DFT results

At the GGA-PBE level, MgLaHg$_2$ (space group Fm-3m) (+1% [110] uniaxial strain) shows a density of states within about 0.2 eV of the Fermi level of 0.497 states/eV per atom, a mean Fermi velocity of 7.146 10⁵ m/s, an energy relative to the unstrained cell of 0.395 meV/atom and a uniaxial stress, positive in tension of 0.512 GPa.
According to PET-OMat-S (machine-learned potential), Au (space group Im-3m) has a volume of 18.0 Å³ per atom. When Au (Fm-3m) is measured, the volume is 16.88 Å³/atom (293 K, diffraction).
At the GGA-PBE level, TiGeSi (space group Fdd2) (ε$_{biax}$ = -1.6% in the (001) plane) shows a density of states within about 0.2 eV of the Fermi level of 0.353 states/eV per atom, an energy relative to the unstrained cell of 9.616 meV/atom and a mean in-plane stress, positive in tension of -6.502 GPa.
According to PBE+D3(BJ), Hg2TeO3 (space group Pma2) (at 1 GPa) has a calculated band gap of 1.65 eV.